Simulation summary

cubic ordered BeSe0.25S0.75 (P-43m) was studied in PBE+D3 (remark: doubtful: it includes the strain energy of another functional's geometry), where its mixing energy relative to BeSe and BeS in the F-43m structure equals -46.68 meV per atom.
Within PET-OMat-S (machine-learned potential), bcc Fe(111) surface (Im-3m) (4.0 Å film) is found to have a specific surface energy of 2.74 J m⁻². As measured, Fe (Im-3m) has a mean surface energy of 1.95 J/m².
Within PBEsol, substitutional Ir on the Nb site (site 1 of 2) in tetragonal MgNb2O6 (P-421m) (1 in 8) (remark: doubtful) is found to have a largest single-site spin moment (m_max) of 0.741 Bohr magnetons.
HfTa2NbC4 (Cmmm) was studied in MS2, where its density of states within about 0.4 eV of the Fermi energy equals 0.295 states/eV per atom.
Within PBE, a neutral Ti vacancy in TiN (I4/mmm) (under +3% of biaxial strain in the (001) plane, 32-atom cell) is found to have an average outward displacement of the defect's nearest neighbors of 0.059 Å and a maximum change in position of a host atom of 0.075 Å.
Within PBEsol, orthorhombic RhPbBi (Ima2) is found to have a lattice parameter a of 5.922 Å, a length of lattice vector b of 6.711 Å, a cell length c of 6.711 Å, a calculated density of 12.93 g cm⁻³, a nearest-neighbor distance averaged over all atoms of 2.905 Å and a minimum interatomic distance of 2.904 Å.
Within r²SCAN, neutral Al on the P site (next to 1 Al and 3 Ga) in rhombohedral ordered Ga0.5Al0.5P (R3m) (28-atom cell, from the pure elements) (remark: doubtful: it includes the strain energy of another functional's geometry) is found to have a defect formation enthalpy ΔHf of 3.94 eV.
Within PBE+D3(BJ), a neutral Ga vacancy in trigonal ordered In0.5Ga0.5S0.5Se0.5 (P-3m1) (32-atom cell) is found to have an average outward displacement of the defect's nearest neighbors of -0.512 Å and a maximum change in position of a host atom of 1.207 Å.
Neutral Nb on the Co site in cubic NbCo2 (Fd-3m) (24-atom cell, Co-rich) was studied in PET-OMat-S (machine-learned potential), where its defect formation enthalpy ΔHf equals 1.39 eV.
Within LDA, hexagonal TiCrP(10-10) surface (P-62m) (22.0 Å film) (remark: doubtful: it includes the strain energy of another functional's geometry) is found to have a specific surface energy of 3.05 J m⁻².
Within r²SCAN, orthorhombic Pb4SnS5(010) surface (Immm) (5.8 Å film) is found to have an electron affinity of 2.65 eV.
Within LDA, hexagonal Mo2Ni3P(10-10) surface (P63/mmc) (12.2 Å film) is found to have a work function of 5.04 eV.
tetragonal CaCoNiAs2(100) surface (I-4m2) (8.0 Å film) was studied in PBEsol (remark: doubtful), where its magnetic moment per atom equals 0.04 Bohr magnetons per atom.
tetragonal Y2PCl3 (P4/mmm) was studied in r²SCAN, where its density of states within about 0.4 eV of the Fermi energy equals 0.169 states/eV per atom.
H4MgCdO4 (C2/m) was studied in r2SCAN+D4 (remark: doubtful), where its harmonic mean of the directional hole effective masses equals 1.200 m₀.
orthorhombic perovskite NaMgF3 was studied in r²SCAN, where its volume per atom equals 11.1 Å³ per atom. In the lab, NaMgF3 (Pnma) shows a volume of 11.25 Å³/atom (250 K, diffraction).